DFT results

When Zr8AgAuIn2 (C2/m) (+2% biaxial strain in the (001) plane) is calculated with PBEsol, the atomic volume is 21.2 A^3/atom. In experiments on unstrained Fe3Si (Fm-3m), the density is 7.24 g/cm³ (X-ray). We ran r2SCAN on Fe₃Si (Fm3̄m) (ε_[110] = -2.4%, uniaxial) and found that its density is 7.259 g/cm3, its mean nearest-neighbour distance is 2.442 Å, its shortest center-to-vertex distance in the Fe coordination polyhedron is 2.442 Å, its maximum first-shell Fe–neighbour separation r_max is 2.445 Å and its average lateral strain is 1.573 %. We ran r²SCANh on AlPTe₃Se (P1) and found that its atomic volume is 32.4 A^3/atom. We ran r2SCAN on SnTiSi₂O₇ (C2) and found that its Ti-site bond length averaged over the 6 nearest neighbours is 1.994 Å. When SrSnO₃ (Imma) (+6.75% shear deformation between [001] and [100]) is calculated with rigid-ion Morse (force field) (remark: doubtful), the strain energy E_s is 13.35 meV atom⁻¹ and the tangential stress is 5.339 GPa. We ran PBEsol on Ba₃Ti₂O₇ (Fmm2) (ε_[010] = -0.75%, uniaxial) and found that its low-frequency dielectric constant is 47.0. We ran HSE06 on SrMg2Bi2 (I4/mmm) (-2% biaxial strain in the (001) plane) and found that its theoretical lowest direct bandgap is 0.741 eV, its strain energy E_s is 6.505 meV atom⁻¹ and its mean in-plane stress σ_∥ (positive = tensile) is -1.746 GPa. We ran PET-OMAD-S (machine-learned potential) on L12 Pd3Sn (Pm-3m) and found that its wavenumber of the lowest-lying optical phonon at the Brillouin zone centre (negative if imaginary) is 114.2 cm⁻¹. In experiments on unstrained TiO2 (anatase, I41/amd), the smallest direct gap is 3.98 eV (experiment quoted from earlier work). When anatase (TiO₂) (+4.5% shear deformation between [100] and [001]) is calculated with r2SCAN, the theoretical lowest direct bandgap is 2.871 eV. When Cs₂AlF₅ (P4/mmm) is calculated with LDA, the heat of formation is -3.62 eV/atom. When Cs₂LiSb (F4̄3m) is calculated with evGW0@r²SCAN, the theoretical lowest direct bandgap is 1.915 eV. We ran PBEsol+DMFT on CrB4 (Immm) (-1.6% biaxial strain in the (001) plane) and found that its maximum dynamically screened moment of a d shell in the paramagnetic state is 0.055 μ_B, its largest unscreened (instantaneous) d-shell local moment is 1.769 μ_B and its quasi-particle mass in units of the bare band mass is 1.103.